## FeSe₂ in Pa3̄
DFT-r2SCAN results
computed gap's slope with the logarithm of the volume: 2.38 eV
gap's slope with pressure: -19.2 meV per GPa
computed least direct gap's slope with the logarithm of the volume: 2.23 eV

## Ni₃B in Pnma, (2 0 1) face, ISPIN = 1
r²SCAN+rVV10 results
work function: 5.12 eV

## MoMn2B4 in Immm
DFT-r2SCAN results
density: 6.92 g/cm³
energy above competing phases: 12 meV/atom
cohesive energy: 5.71 eV/atom
states at Fermi level: 0.32 per eV per atom

## Sr₁₆LuRh₇Ta₈O₄₈ in I4/m, (1 0 1) face
DFT-r2SCAN results
surface energy: 1.70 J/m²

## ZrOsP in P6̄2m
r²SCAN+rVV10 results
formation energy: -1.02 eV per atom

## HfZr₂Mn₈Al in Cm
DFT-r2SCAN results
remark: the magnetic order is undecided
largest atomic moment: 3.87 μB
magnetisation: 0.00 T
size of the spin polarisation at Fermi level: 0.00 %
lead of parallel spins over the best other order: -157 meV per magnetic atom

## Na₃GdBr₆ in P2₁/c, (1 0 2̄) face
r²SCAN+rVV10 results
surface energy: 0.27 J/m²

## BaGeSi3O9 in P-6c2
an optimally tuned hybrid (PBE-based, with a spin-orbit correction) results
computed excess of the least direct gap over the band gap, by the optimally tuned hybrid: 0.23 eV

## Ti₄GaC₂ in Cmcm, (1 3 0) face
the study of adsorption in HSE06 (starting from r²SCAN's structures) results
adsorption energy of H by HSE06: -1.18 eV
adsorption energy of N by HSE06: -2.49 eV
adsorption energy of H less that of N by HSE06: 1.31 eV

## BiInSe3 in R3m
DFT-HSE06 results
computed least direct gap: 1.10 eV
computed band gap with spin-orbit coupling: 0.50 eV
measured: BiInSe3 (alloy, R-3m): band gap 0.85 eV (film, optical)

## N₂S₃O₅ in P2₁/c, (1 0 0) face
r²SCAN+rVV10 results
surface energy: 0.15 J/m²

## AgZn₃GaS₅ in P1
DFT-r2SCAN results
density: 4.36 g/cm³
energy above competing phases: 13 meV/atom
cohesive energy: 3.32 eV/atom

## BaCdPF in P4/nmm
r²SCAN+rVV10 results
magnetic moment: 0.00 μB per atom

## BaSi2-type BaGe₂
r²SCAN+rVV10 results
elongation of the equilibrium shape: 1.018
flatness of the equilibrium shape: 1
share of the equilibrium shape on its main form of face: 24 %
mean surface energy of the equilibrium shape: 0.63 J/m²
formation energy of a 5 nm particle: -0.497 eV per atom
sphericity of the equilibrium shape: 0.96

## ν-DyBO₃, point defect Clᵢ
the study of a defect (r²SCAN, against HSE06's band edges) results
defect's formation energy in mid-gap, under the growth that favours it: 2.33 eV
interstitial's formation energy in mid-gap, from its element: 1.13 eV

## SrCaYBiO₆ in P1̄
DFT-HSE06 results
computed band gap: 3.79 eV